Computed values

## C<sub>5</sub>Hf<sub>8</sub> (R-3m, rhombohedral), W atom occupying a Hf lattice site (3-fold site), 1 in 16
r2SCAN results
density of electronic states g(E) within roughly 0.4 eV on either side of the Fermi level: 0.329 states/eV per atom

## HfSeTe (P3m1, trigonal)
PBE+D3(BJ) results
V/N: 26.5 Å³ per atom

## AlGa<sub>2</sub>N<sub>3</sub> (Imm2, orthorhombic), neutral N vacancy (next to 1 Al and 3 Ga), 30-atom cell, from the pure elements
SevenNet-0+D3(BJ) (machine-learned potential) results
defect formation enthalpy ΔH<sub>f</sub>: 4.91 eV

## O<sub>2</sub>Zr, (001) thin film, about 8 Å thick, with Hf for the outermost Zr
PBEsol results
electron affinity χ: 2.18 eV

## chalcopyrite AgGaS2 (I-42d), Na substituting for Ag, 1 in 8
LDA results
cell parameter a: 5.637 Å
lattice constant c: 10.43 Å
mean dopant–neighbour distance over the 4 closest atoms: 2.572 Å
ΔV/V (per-atom volumes): 0.965 %

## B-O<sub>5</sub>Ta<sub>2</sub> (C2/c, monoclinic)
PBEsol results
V/N: 12.0 Å³ per atom
measured: O5Ta2 (Pmmm): volume = 12.73 Å³/atom (diffraction)

## AlInO<sub>4</sub>Zn (R3m, rhombohedral), (11-20) surface plane, 6.6 Å film
r2SCAN results
ionization energy: 6.45 eV

## AuPS<sub>4</sub> (I-4, tetragonal), (100) surface plane, 16.4 Å film
r2SCAN results
remark: doubtful: it includes the strain energy of another functional's geometry
surface energy per unit area: -0.23 J/m^2

## BaClNaO<sub>6</sub>Sr (F-43m, cubic)
r2SCAN results
remark: doubtful: it includes the strain energy of another functional's geometry
energy of mixing ΔE<sub>mix</sub> (reference states: NaSr<sub>2</sub>O<sub>6</sub>Cl and NaBa<sub>2</sub>O<sub>6</sub>Cl, both in space group Fm-3m): 13.80 meV per atom

## InAl2P3 (P3m1), Zn substituting for Al (site 1 of 2), 1 in 8
r2SCAN results
ΔE<sub>sub</sub>: 1.53 eV

## AlAs, (110) surface plane, 10.0 Å film
r2SCAN results
surface energy per unit area: 0.86 J/m^2

## beta-CrO<sub>4</sub>P, Sn atom occupying a P lattice site, 25% Sn
PBEsol results
remark: not the ground state
total spin magnetic moment of the cell: 11 μ_B
maximum spin magnetic moment on a single atom: 2.722 μ_B